| crystal | symmetry | case | method | result | observed |
|---|---|---|---|---|---|
| PtCu5(010) surface | Cmmm | slab thickness = 10.8 Å | r²SCAN | work function φ 4.49 eV | - |
| CoC2N2S2 | C2/m | nanosheet, thickness of 2 layers | rev-vdW-DF2 | net magnetic moment μ 0.14 μB per atom | - |
| half-Heusler MnPtSb | - | - | BLYP | theoretical Eg 0.00 eV | - |
| TiC2O6 | C222 | - | PBEsol | cell volume per atom 11.4 Å³/atom | - |
| Sn3Ge2(100) surface | P4/mbm | slab thickness = 12.0 Å | r²SCAN | theoretical Eg 0.00 eV | - |
| bcc indium(110) surface | - | slab thickness = 8.1 Å | PET-MAD-S 1.6 (machine-learned potential) | surface formation energy 0.33 J/m^2 | In (phase not stated): mean surface energy = 0.674 J/m² (high temperature, printed temperature unit doubtful) |
| C40 tantalum disilicide(0001) surface | P6422 | slab thickness = 6.6 Å | PBEsol | mean distance to the closest neighbouring atom 2.587 Å; separation of the film's two opposite outermost atomic planes 4.510 Å; closest atom–atom distance 2.538 Å | - |
| zinc-blende ZnSe(110) surface | - | slab thickness = 8.0 Å | PBE | electron affinity χ 3.68 eV | electron affinity = 4.12 eV ((110) face, photoemission ionisation energy minus band gap) |